Calculations on AuAg5Ti2 [Cmmm] with SevenNet-l3i5 (machine-learned potential) yield a bulk modulus K of 115 GPa.

With CHGNet 0.3.0+D3(BJ) (machine-learned potential), we obtain for Ga3NP2 [I-4m2] (-3% uniaxial strain along [001]) an average volume per atom of 17 Å3/atom.

Calculations on AgIrTe4 [P2/m] (at 1 GPa) with HSE06 yield a theoretical band gap of 0.0 eV.

Calculations on WV4Ta [F-43m] with PET-OMat-S (machine-learned potential) yield a frequency of the lowest Γ-point optical mode (negative values denote imaginary frequencies) of 148.2 1/cm.

With HSE06, we obtain for Ga2In2AsP3 [Pmm2] a theoretical E_g (direct) of 1.374 eV.

Calculations on ZnFe2Ti3 [P4/mmm] with SevenNet-l3i5 (machine-learned potential) yield a frequency of the lowest Γ-point optical mode (negative values denote imaginary frequencies) of 91.81 1/cm.

Calculations on TiAs2S6 [R3] (+1.5% biaxial strain in the (0001) plane, other dimensions held) with HSE06+D3 (remark: without LO-TO splitting) yield a highest phonon wavenumber at q = 0 (without LO–TO splitting) of 417 1/cm.

Calculations on cubic gallium mononitride with mBEEF yield an average volume per atom of 11 Å3/atom. In experiments on GaN (P63mc), the volume is 11.52 Å³/atom (diffraction).